First-principles data

As measured, BaZrO3 (Pm-3m) has a smallest direct gap of 4.86 eV (cubic perovskite, UV-visible transmittance). With HSE06@PBE, we obtain for cubic barium zirconium oxide a calculated smallest direct gap of 5.299 eV. With GLLB-SC, we obtain for HfTiO4 [I-4m2] (+1.5% biaxial strain in the (001) plane, other dimensions held) a calculated smallest direct gap of 4.401 eV. With PBE, we obtain for Mg$_{3}$CTe [Pm$\bar{3}$m] (under biaxial strain of -2.4% in the (001) plane) a calculated smallest direct gap of 0.500 eV. With rev-vdW-DF2, we obtain for MgGeO2 [P4mm] a calculated smallest direct gap of 0.929 eV. With HSE06@PBE, we obtain for CdHfSi$_{2}$O$_{7}$ [C2] a calculated smallest direct gap of 5.648 eV. With HSE06@PBE, we obtain for In2GaP3 [Imm2] (-0.75% uniaxial strain along [100]) a calculated smallest direct gap of 1.767 eV. Calculations on CsTlBrF$_{2}$ [Imm2] with HSE06@PBE (remark: doubtful: the step to a band edge, which was taken from another method's bands, may not hold here) yield a calculated smallest direct gap of 3.560 eV. With PBE, we obtain for ordered Cs$_{0.5}$Rb$_{0.5}$GeBr$_{3}$ [P4/mmm] a calculated smallest direct gap of 0.727 eV. Experimentally, FeF2 (P42/mnm) has an ordered moment of 4.05 μB (rutile, powder, for Fe, neutron diffraction). Calculations on rutile FeF2 [P42/mnm] with HSE06 yield a calculated smallest direct gap of 3.773 eV and a largest spin moment on one atom of 3.451 μB. When unstrained LaCuOSe (ZrCuSiAs type, P4/nmm) is measured, the band gap is 2.8 eV. Calculations on LaCuOSe [P4/nmm] (on the lattice of LaCuOTe) with r2SCAN+rVV10 yield a calculated smallest direct gap of 1.382 eV. With B3LYP, we obtain for CsCl-type CsAu [Pm-3m] a calculated smallest direct gap of 2.651 eV. With r2SCAN, we obtain for ordered In$_{0.2}$Ga$_{0.4}$Al$_{0.4}$N [R3m] (under biaxial strain of -0.8% in the (11$\bar{2}$0) plane) a calculated smallest direct gap of 1.386 eV. With GW (G0W0@PBE), we obtain for cubic rubidium triiodoplumbate [Pm$\bar{3}$m] a calculated smallest direct gap of 1.930 eV. With HSEsol, we obtain for Ce$_{2}$SrPbO$_{6}$ [R3] a calculated smallest direct gap of 3.626 eV. Calculations on Sc2GaAlO6 [P-6m2] with HSE03 yield a calculated smallest direct gap of 4.879 eV. Experiment gives unstrained AgHgAsS3 (Cc) an optical gap of 1.9 eV (at an unstated temperature). With HSE06@PBE, we obtain for AgHgAsS$_{3}$ [Cc] (under biaxial strain of +1% in the (001) plane) a calculated smallest direct gap of 2.216 eV. Calculations on lead(II) titanate [Amm2] with PBE yield a calculated smallest direct gap of 2.654 eV. With r2SCAN, we obtain for HfSiC$_{2}$ [P3m1] a calculated smallest direct gap of 1.553 eV. Calculations on Ge5Si [P-3m1] with PBEsol yield a calculated smallest direct gap of 0.188 eV. Calculations on ZrSSe [P3m1] with GW (G0W0@PBEsol) yield a calculated smallest direct gap of 2.000 eV. Calculations on cubic calcium zirconium trioxide with HSE06 yield a calculated smallest direct gap of 5.348 eV. With PBEsol, we obtain for PbTa2O6 [Pnma] (-0.8% uniaxial strain along [001]) a calculated smallest direct gap of 2.507 eV. With revPBE, we obtain for Mo2SSe3 [P3m1] (+3% shear strain between [1-100] and [11-20]) a calculated smallest direct gap of 1.210 eV. With HSE03, we obtain for ordered Mg$_{0.75}$Zn$_{0.25}$O [Cmmm] a calculated smallest direct gap of 5.056 eV. With HSE06@PBE, we obtain for LiH$_{4}$GaO$_{4}$ [P2/m] a calculated smallest direct gap of 5.240 eV. In experiments on unstrained MgSiO3 (enstatite, Pbca), the band gap is 8.8 eV (300 K, normal-incidence specular reflectance). With GW (G0W0@PBE), we obtain for akimotoite (magnesium metasilicate) (under biaxial strain of +3% in the (0001) plane) a calculated smallest direct gap of 7.810 eV. Calculations on hexagonal YAlO3 [P63/mmc] with PBEsol yield a calculated smallest direct gap of 3.944 eV. With HSE06@PBE, we obtain for ordered Ge$_{0.25}$Si$_{0.75}$O$_{2}$ [C2] (under biaxial strain of +1% in the (100) plane) a calculated smallest direct gap of 6.920 eV. Calculations on hafnium(IV) silicate [Cmmm] (in the unit cell of TiSiO$_{4}$) with PBEsol yield a calculated smallest direct gap of 1.651 eV. With HSE06+D3(BJ), we obtain for In$_{3}$P$_{2}$As [P3m1] a calculated smallest direct gap of 1.019 eV. With HSE06, we obtain for a nanosheet of bismuth sulphide (-2% in-plane biaxial strain) a calculated smallest direct gap of 2.406 eV. With PBE0@PBE, we obtain for ordered Cd$_{0.25}$Zn$_{0.75}$Te [P3m1] (under biaxial strain of -1.2% in the (0001) plane) a calculated smallest direct gap of 2.506 eV.